CdZn2Se3 in #44, under an applied pressure of 1 GPa; DFT-LDA; volume: 23.1 Å³/atom
cinnabar-type CdTe in P3121, +1% uniaxial strain along [1-100], other dimensions held; DFT-LDA; lowest optical phonon at the zone centre (negative if imaginary): -30.62 cm⁻¹
ZnAgGaSe2S in #1; DFT (PBEsol); calculated band gap: 0.33 eV
Nb3MoS8 in #160; HSE06+D3(BJ); volume: 17.6 Å³/atom
K2AgAs in #63; SevenNet-0 (machine-learned potential); volume: 31.4 Å³/atom [experiment: K2AgAs (C2221): volume 29.86 Å³/atom (diffraction)]
W2IrNi in #47; r²SCAN+rVV10; volume: 14.0 Å³/atom
1T-HfSe2 in P-3m1; r²SCAN+D3(BJ); volume: 25.2 Å³/atom
ScZrRuPt in #216, ε_biax = +2% in the (001) plane; PET-OMat-S (machine-learned potential); volume: 17.9 Å³/atom
KCaScF6 in #174; DD-r²SCANH; calculated band gap: 11.77 eV
Au2CdSnSeSTe2 in #8; r2SCAN meta-GGA; lowest optical phonon at the zone centre (negative if imaginary): -33.47 cm⁻¹
HfTi2GaB in #123; HSE06 hybrid DFT; formation energy: -0.47 eV/atom
Sn2PbGeSe2Te2 in #6; DFT-LDA; formation energy: -0.24 eV/atom
MgZnO2 in Pmn21, +1.6% biaxial strain in the (001) plane; DFT-LDA; energy relative to the unstrained cell: 2.311 meV/atom; mean in-plane stress, positive in tension: 1.981 GPa
Tl2PbBr2I2 in #12; DFT (PBEsol); bulk modulus: 17 GPa
HfVZn in #129; r²SCAN-L; density of states within about 0.2 eV of the Fermi level: 1.045 states/eV per atom
MgZrRhIn in #216; N12-SX; density of states within about 0.2 eV of the Fermi level: 0.382 states/eV per atom; mean Fermi velocity: 5.022 10⁵ m/s
TiCu3 in #123; DFT (PBEsol); density of states within about 0.2 eV of the Fermi level: 0.685 states/eV per atom; mean Fermi velocity: 4.455 10⁵ m/s; shear modulus (Hill average): 45.64 GPa; Young's modulus (Hill average): 124.3 GPa; elastic constant C11: 178.2 GPa; elastic constant C12: 120.0 GPa
GeSnS2Se2 in #8; HSE06+D3(BJ); calculated smallest direct gap: 1.368 eV; hole mass (harmonic mean over directions): 0.490 m_e
ScIn3Se6 in #146; DFT (PBEsol); elastic Debye temperature: 212.6 K
Cd4Cu in I4/mmm; HSE12; calculated band gap: 0.00 eV
Cs3RbN6Br2 in #75; DD-RSH-CAM; calculated band gap: 7.15 eV
Ba3Mn2O8 (barium manganate(V)) in #166; HISS; volume: 15.4 Å³/atom [experiment: volume 15.53 Å³/atom (295 K, diffraction)]
CoSn2 (cobalt distannide) in #140, +1.5% axial strain in the [110] direction; HSE06 hybrid DFT; calculated band gap: 0.00 eV
LaPdCuZn in R3m; PET-OMat-S (machine-learned potential); volume: 20.4 Å³/atom